Simulation summary

| Formula | Space group | System | Method | Remark | Atomic volume [Å^3/atom] | expt. |
|---|---|---|---|---|---|---|
| Ta2CrV2N5 | P3m1 | +0.5% uniaxial strain along [0001] | DFT (PBEsol) | - | 9.3 | - |
| 3R-MoS2 | - | - | DFT-LDA | - | 16.8 | volume 17.61 Å³/atom (diffraction) |
| rhombohedral C1 Hf1 Si1 Ta1 | #160 | - | DFT (PBEsol) | - | 14.5 | - |
| trigonal ordered Ga0.5Al0.5N | #156 | (0001) biaxial strain, ε = -1.2% | DFT (PBE) | - | 11.0 | - |
| Li2Al | Cmcm | - | PW91 | - | 16.6 | - |
| orthorhombic Hf1 Mo2 Ta1 Zr2 | #44 | (001) biaxial strain, ε = -3% | DFT (PBEsol) | - | 18.5 | - |
| orthorhombic Co2 Fe4 Ni1 Pt1 | #38 | - | EAM (force field) | doubtful: it relaxed to a cell whose proportions differ from the given one's by over 8% | 11.4 | - |
| tetragonal Al8 Lu1 Mn4 | #139 | - | MACE-MPA-0 (machine-learned potential) | - | 14.8 | - |
| monoclinic As1 B3 Ga3 N5 | #8 | +0.8% uniaxial deformation along [100] | DFT (PBEsol) | - | 11.2 | - |
| hexagonal close-packed Pd | - | - | PW91 | - | 15.4 | Pd (Fm-3m): volume 14.71 Å³/atom (diffraction) |
| hexagonal Cu3 Sn1 | #194 | - | DFT-LDA | - | 13.5 | Cu3 Sn1 (Cmcm): volume 14.28 Å³/atom (293 K, diffraction) |
| CoNiAl2 | P4/mmm | at 3 GPa | PET-OMAD-S (machine-learned potential) | - | 11.3 | - |
| SiO2 | P6222 | +1.5% biaxial strain in the (0001) plane | PET-OMat-S (machine-learned potential) | - | 14.2 | unstrained SiO2 (P6222): volume 13.23 Å³/atom (diffraction) |
| monoclinic Nb1 O8 Sc2 Ta1 | #3 | - | DFT (PBE) | - | 11.9 | - |
| HgBe4SSe4 | Imm2 | - | r²SCAN+SOC | - | 18.6 | - |
| Al3P2As | P3m1 | -2.4% biaxial strain in the (0001) plane | DFT (PBEsol) | - | 20.5 | - |
| tetragonal Al3 N5 Y2 | #139 | - | DFT (PBEsol) | - | 11.2 | - |
| tetragonal Bi1 O6 Pb2 V1 | #123 | - | PET-OMat-S (machine-learned potential) | not the ground state | 14.7 | Bi1 O6 Pb2 V1 (Pc): volume 16.36 Å³/atom (diffraction) |
| GeSnO3 | Amm2 | - | DFT (PBEsol) | - | 13.2 | - |
| Ga4Se3S | P3m1 | - | SevenNet-0+D3(BJ) (machine-learned potential) | - | 24.0 | - |
| rhombohedral Cl1 Cu1 P1 Sc1 | #160 | - | PBE+D3(BJ) | - | 21.1 | - |
| Cu2ZnGeTe4 | I-42m | - | PBE+D3(BJ) | - | 26.7 | - |
| monoclinic As1 La1 Te3 | #11 | +1.5% uniaxial deformation along [100] | DFT-LDA | - | 29.5 | - |
| tetragonal Au1 Zn2 | #139 | +0.75% uniaxial deformation along [110] | DFT (PBEsol) | - | 15.0 | - |
| cubic Co1 Ni6 Pt1 | #225 | - | PET-OMat-S (machine-learned potential) | - | 11.5 | - |
| L10 TiGa | - | - | MACE-MPA-0 (machine-learned potential) | - | 15.7 | - |
| monoclinic ordered SnS1.25Se0.75 | #6 | Pm chemical order, 50% hetero-pairs | r²SCAN+D3(BJ) | - | 24.3 | - |
| cubic ordered InSe0.75S0.25 | #221 | +3% uniaxial deformation along [111] | PET-OMat-S (machine-learned potential) | - | 25.6 | - |
| trigonal Ag1 B2 Li1 Si2 | #164 | at p = 1.5 GPa | BLYP | - | 14.3 | - |
| monoclinic Cd1 Mg6 O8 Zn1 | #12 | - | vdW-DF | - | 10.6 | - |
| orthorhombic Ba1 O6 Sr1 Ti2 | #38 | - | DFT-LDA | - | 11.9 | - |
| TaNbO5 | Pmc21 | - | SevenNet-0 (machine-learned potential) | - | 12.9 | - |